{"compound": "HfSiC₂", "space_group": "R3m", "system": "under biaxial strain of +1.2% in the (0001) plane", "method": "SCAN", "remark": "doubtful", "hole effective mass (harmonic mean over directions) [m0]": 1.060}
{"compound": "full-Heusler YPd₂Pb", "method": "PBEsol", "c44 [GPa]": 37.45, "Poisson's ratio from the Hill-averaged bulk and shear moduli": 0.392, "longitudinal wave speed cL in a polycrystal [km/s]": 3.667, "transverse wave speed cT in a polycrystalline solid [km/s]": 1.547, "ΘD (elastic) [K]": 193.5, "observed": "Debye temperature = 198 K (calorimetric, specific heat)"}
{"compound": "smithsonite (ZnCO₃)", "method": "PBEsol", "c13 [GPa]": 82.02, "c33 [GPa]": 156.0, "c44 [GPa]": 43.48, "Poisson's ratio from the Hill-averaged bulk and shear moduli": 0.315, "longitudinal wave speed cL in a polycrystal [km/s]": 6.785, "transverse wave speed cT in a polycrystalline solid [km/s]": 3.524}
{"compound": "GaP", "system": "under biaxial strain of -1% in the (001) plane", "method": "PBEsol", "conduction-band effective mass [m0]": 0.31, "observed": "GaP (F-43m): electron mass = 0.25 m_e (n-type, cyclotron mass, B along [100], pulsed-field cyclotron resonance)"}
{"compound": "CdSe", "space_group": "Cmc2₁", "method": "PET-OMAD-S (machine-learned potential)", "G_VRH [GPa]": 14.18, "modulus of elasticity (Hill average) [GPa]": 38.96, "c11 [GPa]": 70.66, "c12 [GPa]": 44.71, "c13 [GPa]": 37.21, "c33 [GPa]": 82.01, "observed": "CdSe (P63mc): shear modulus = 15.3 GPa, Young's modulus = 42 GPa"}
{"compound": "antiperovskite Ca3NBi", "space_group": "Pm-3m", "method": "PBEsol", "Poisson's ratio from the Hill-averaged bulk and shear moduli": 0.165, "longitudinal wave speed cL in a polycrystal [km/s]": 5.038, "transverse wave speed cT in a polycrystalline solid [km/s]": 3.190, "ΘD (elastic) [K]": 368.4}
{"compound": "B3N2P", "space_group": "I-4m2", "system": "-1% biaxial strain in the (100) plane", "method": "MACE-MPA-0+D3(BJ) (machine-learned potential)", "average volume per atom [A^3/atom]": 7.4}
{"compound": "MgZn₂Se₂Te", "space_group": "P3m1", "method": "PBEsol", "c13 [GPa]": 33.10, "c33 [GPa]": 91.83, "c44 [GPa]": 15.32, "Poisson's ratio from the Hill-averaged bulk and shear moduli": 0.332, "longitudinal wave speed cL in a polycrystal [km/s]": 4.078, "transverse wave speed cT in a polycrystalline solid [km/s]": 2.045}
{"compound": "zinc blende BP", "space_group": "F-43m", "system": "under biaxial strain of +2.4% in the (001) plane", "method": "LDA", "calculated smallest direct gap [eV]": 2.996, "observed": "BP (F-43m): smallest direct gap = 4.25 eV (film, photo- and electroreflectance)"}
{"compound": "ZnSiN2", "space_group": "P3m1", "system": "+2% biaxial strain in the (0001) plane", "method": "PBEsol", "longitudinal wave speed cL in a polycrystal [km/s]": 7.792, "transverse wave speed cT in a polycrystalline solid [km/s]": 4.385, "ΘD (elastic) [K]": 658.3}
{"compound": "LiMgPdSn", "space_group": "F-43m", "method": "PBEsol", "density of electronic states g(E) within roughly 0.2 eV on either side of the Fermi level [states/eV per atom]": 0.267, "Fermi velocity averaged over the Fermi surface [10⁵ m/s]": 9.768, "G_VRH [GPa]": 41.64, "modulus of elasticity (Hill average) [GPa]": 107.1, "c11 [GPa]": 108.9, "c12 [GPa]": 70.78}
{"compound": "zinc blende ZnO", "system": "under biaxial strain of -1.2% in the (001) plane", "method": "Tersoff (force field)", "energy difference ΔE with respect to the unstrained lattice [meV per atom]": 2.044, "direction-averaged in-plane stress σip (positive for tension) [GPa]": -2.438}